First-principles data

Within PBEsol, the (112̄0) face of Ga₂AlP₃ in P3m1 (film 7.7 angstroms in thickness) is found to have a calculated Eg^dir of 1.485 eV. Within RPBE, Cd₂SeTe in R3m is found to have a calculated maximum gap around the Fermi energy of 0.438 eV and a calculated energy gap between occupied and unoccupied states of 0.438 eV. Within PET-OMat-S (machine-learned potential), TiSi in Cmmm is found to have an average volume per atom of 14.6 A^3/atom. Within PBE, the point defect Cd_Ti (site 2 of 2) in Ti₄C₃ in R3̄m (1 of 16 replaced) (remark: doubtful: it includes the strain energy of another functional's geometry) is found to have a substitution energy E_sub of 2.95 eV. Within LDA, löllingite (FeAs₂) is found to have a unit-cell edge length a of 5.218 Å, a b of 5.873 Å, a c-axis length of 2.828 Å, a crystallographic density Dx of 7.882 g/cm³, an average nearest-neighbor distance ⟨dNN⟩ of 2.314 Å and a closest atom–atom distance of 2.314 Å. Experiment gives it a = 5.291, b = 5.987, c = 2.88 Å (powder XRD, on the paper's own axes) and a density of 7.476 g/cm³ (loellingite, 299 K, X-ray cell volume). The (112̄0) face of GaAlSb₂ in R3m (film 4.3 angstroms in thickness) was studied in PBEsol, where its valence band maximum below the vacuum level equals 5.01 eV. The point defect Ge_Al in wurtzite AlAs (1 of 24 replaced) was studied in PBE (remark: doubtful), where its total magnetization of the cell equals 0.000 μ_B and its max. atomic spin moment ms equals 0.000 μ_B. A film, in (101̄0) orientation, of NiTe (approximately 14 Å thick, with S on the outermost Te sites) was studied in PBEsol, where its electron work function equals 5.31 eV. SnGeSi₆O₁₆ in C2 was studied in r2SCAN (remark: doubtful: it includes the strain energy of another functional's geometry), where its formation enthalpy equals -2.68 eV atom⁻¹. Within MACE-MPA-0 (machine-learned potential), the point defect Hᵢ⁰ in In₄O₃Te₃ in P1 (relative to the pure elements, supercell of 30 atoms) is found to have a formation energy E_f of -0.37 eV. Within PBEsol, HfZrTiGeO₈ in P222 is found to have a formation enthalpy of -2.98 eV atom⁻¹. The (0001) face of alpha-Ga₂O₃ (film 6.7 angstroms in thickness) was studied in GLLB-SC, where its calculated Eg^dir equals 5.785 eV. In the lab, bulk Ga2O3 (α (corundum), R-3c) shows a smallest direct gap of 5.3 eV.